First-principles data

[r²SCAN+rVV10] tungsten dioxydichloride (Fmm2): magnetization M = 0.00 μB per atom
[DFT-r2SCAN] Mg2CdP2 (P-3m1): magnetization M = 0.00 μB per atom
[DFT-r2SCAN] WCoB (Pnma): magnetization M = 0.00 μB per atom
[DFT-PBEsol] YRh₂Zn₃ (Cmm2): magnetization M = 0.00 μB per atom
[r²SCAN+rVV10] CsLiHgS₂ (P3m1): magnetization M = 0.00 μB per atom
[DFT-r2SCAN] La₂Ni₂Zn (Immm): magnetization M = 0.00 μB per atom
[DFT (LDA)] Al(SCN)S (P2₁/m): magnetization M = 0.00 μB per atom
[DFT-r2SCAN] MgRh2In (Fm-3m): magnetization M = 0.00 μB per atom
[DFT-r2SCAN] Mg₂ThSiN₄ (I4̄2m): magnetization M = 0.00 μB per atom
[DFT-r2SCAN] ordered Ba₀.₂₅Sr₀.₅Ca₀.₂₅ (Fm3̄m): magnetization M = 0.00 μB per atom
[DFT-r2SCAN] Hf₂InN (P6₃/mmc): magnetization M = 0.00 μB per atom
[DFT-r2SCAN] NaVMoO₆ (Cm): magnetization M = 0.00 μB per atom
[DFT-r2SCAN] Li4Cd5V8O27 (P3): magnetization M = 0.00 μB per atom
[r²SCAN+rVV10] Cs₂PdAs₂ (Cmcm): magnetization M = 0.00 μB per atom
[DFT-r2SCAN] La2MnRhO6 (C2/m): magnetization M = 0.00 μB per atom [experiment: LaRh0.5Mn0.5O3 (perovskite, partially B-site disordered, Pnma): saturation moment per atom = 0.34 μB (film, 10 K, SQUID magnetometry)]
[DFT-r2SCAN] chalcopyrite TlCuSe₂: magnetization M = 0.00 μB per atom